Simulation summary

* HfGeO4 [I41/a], N substituting for O, 1 in 16: HSE06@PBE calculated largest eigenvalue gap in the neighborhood of the Fermi level 2.854 eV, calculated highest occupied to lowest unoccupied eigenvalue gap 2.633 eV, M$_{tot}$ per cell 1 Bohr magnetons, maximum local spin moment 0.273 Bohr magnetons
* MgZnO2 [P3m1]: DFT (LDA) calculated largest eigenvalue gap in the neighborhood of the Fermi level 1.796 eV, calculated highest occupied to lowest unoccupied eigenvalue gap 1.796 eV; vs lab value: MgZnO2 (alloy, P63mc): band gap 4.5 eV (film)
* W$_{4}$S$_{5}$Se$_{3}$ [P1, triclinic], neutral Se-on-S antisite defect (site 5 of 5), supercell size: 24 atoms: r²SCAN+rVV10 calculated largest eigenvalue gap in the neighborhood of the Fermi level 0.926 eV, calculated highest occupied to lowest unoccupied eigenvalue gap 0.926 eV
* SiSe2 [Ibam], neutral Se vacancy, 48-atom cell: HSE06@PBE calculated largest eigenvalue gap in the neighborhood of the Fermi level 2.395 eV, calculated highest occupied to lowest unoccupied eigenvalue gap 2.395 eV; vs lab value: undoped SiSe2 (phase not stated): band gap 2.4 eV
* GeSi$_{2}$O$_{6}$ [C2, monoclinic], Bi at the Si position, 1-in-8 replacement: HSE06@PBE calculated largest eigenvalue gap in the neighborhood of the Fermi level 3.877 eV, calculated highest occupied to lowest unoccupied eigenvalue gap 1.542 eV, M$_{tot}$ per cell 1 Bohr magnetons, maximum local spin moment 0.204 Bohr magnetons
* Bi$_{2}$InSbTe$_{6}$, nanosheet: DFT-PBE calculated largest eigenvalue gap in the neighborhood of the Fermi level 0.581 eV, calculated highest occupied to lowest unoccupied eigenvalue gap 0.581 eV
* AlAs (aluminium arsenide), P at the As position, 1-in-16 replacement: HSE06@PBE calculated largest eigenvalue gap in the neighborhood of the Fermi level 2.100 eV, calculated highest occupied to lowest unoccupied eigenvalue gap 2.100 eV; vs lab value: undoped AlAs (cubic, F-43m): band gap 2.16 eV (indirect)
* MgCdZnO$_{3}$ [P3m1, trigonal]: HSE06@PBE calculated largest eigenvalue gap in the neighborhood of the Fermi level 2.520 eV, calculated highest occupied to lowest unoccupied eigenvalue gap 2.520 eV
* SnGe$_{2}$SeTe$_{2}$ [P3m1, trigonal]: DFT-PBEsol calculated largest eigenvalue gap in the neighborhood of the Fermi level 0.368 eV, calculated highest occupied to lowest unoccupied eigenvalue gap 0.368 eV
* BaPbSn2O6 [Amm2]: HSE06@PBE calculated largest eigenvalue gap in the neighborhood of the Fermi level 2.236 eV, calculated highest occupied to lowest unoccupied eigenvalue gap 2.236 eV
* Na$_{2}$PtO$_{3}$ [Fddd, orthorhombic]: PBEsol0 calculated largest eigenvalue gap in the neighborhood of the Fermi level 3.842 eV, calculated highest occupied to lowest unoccupied eigenvalue gap 3.842 eV
* TiSiC2 [P3m1]: DFT-PBE calculated largest eigenvalue gap in the neighborhood of the Fermi level 1.106 eV, calculated highest occupied to lowest unoccupied eigenvalue gap 1.106 eV